orthorhombic CoFe(010) slab (space group Cmmm, No. 65), film thickness 16.0 Å | optB86b-vdW | computed band-gap energy: 0.0 eV [observed: bulk CoFe (phase not stated): band gap 0 eV (metallic, no gap)]
trigonal ordered Sn0.25Ge0.75 (space group P3m1, No. 156), neutral germanium vacancy (next to 4 Ge), cell size N_atoms = 36 | r2SCAN | mean density of states in a window of roughly ±0.4 eV centred on E_F: 0.169 states/eV per atom
Al4Cu, (001) thin film, ~12 Å thick ({311} of the parent cubic lattice), outermost Al replaced by Sn | PBE | work function Φ: 4.0 eV
TaSn3Se8 (space group P2/m), sheet, 1 layer | PBE+D3(BJ) | mean density of states in a window of roughly ±0.2 eV centred on E_F: 0.158 states/eV per atom
rhombohedral AlCTa2(11-20) slab (space group R-3m, No. 166), film thickness 9.2 Å | MS2 (remark: doubtful: it includes the strain energy of another functional's geometry) | E_surf: 2.8 J/m2
cubic Fe4LaP12 (space group Im-3, No. 204), iron-site manganese, 25% Mn doping | PBE | mean density of states in a window of roughly ±0.4 eV centred on E_F: 0.323 states/eV per atom | spin polarisation near the Fermi level: -58.57 % | M_tot per cell: 1.867 μ_B | maximum site-projected spin moment: 1.693 μ_B
CInNb2 MAX phase, neutral carbon antisite on the indium site, cell size N_atoms = 32 | PBE | mean density of states in a window of roughly ±0.4 eV centred on E_F: 0.466 states/eV per atom
trigonal NNbTa (space group P31m, No. 157), nitrogen-site arsenic (site 1 of 2), 1-in-9 replacement | r2SCAN | mean density of states in a window of roughly ±0.4 eV centred on E_F: 0.413 states/eV per atom
WS2 (space group P63/mmc) | LDA | direction-averaged hole mass m_h (harmonic mean): 0.629 m₀ [observed: WS2 (single-layer 2H, P63/mmc): hole mass 0.45 m_e (monolayer, doped, 85 K, ARPES)]
orthorhombic Mo2NbO8V (space group Pmmm, No. 47) | PBEsol (remark: doubtful) | cell volume per atom: 11 Å³/atom
tetragonal KNi2Se2 (space group I4/mmm, No. 139), neutral nickel antisite on the selenium site, cell size N_atoms = 25 | PBEsol (remark: doubtful: the cell's symmetry or starting geometry may have kept it from a lower structure) | spin polarisation near the Fermi level: -0.44 % | M_tot per cell: 0.224 μ_B | maximum site-projected spin moment: 0.031 μ_B
trigonal As2HgO6 (space group P-31m, No. 162) | PBE (remark: doubtful) | static relative permittivity: 15
orthorhombic ordered In0.2Ga0.8As(100) slab (space group Imm2, No. 44), film thickness 6.2 Å | LDA | E_surf: 0.8 J/m2
orthorhombic ordered Mg0.5Zn0.5O(010) slab (space group Cmmm, No. 65), film thickness 11.7 Å | PBEsol | work function Φ: 5.0 eV
rhombohedral AsBiGa2 (space group R3m, No. 160) | LDA | mean density of states in a window of roughly ±0.2 eV centred on E_F: 0.113 states/eV per atom
orthorhombic CN2NbTi2 (space group Immm, No. 71) | SevenNet-0 (machine-learned potential) | incompressibility: 296 GPa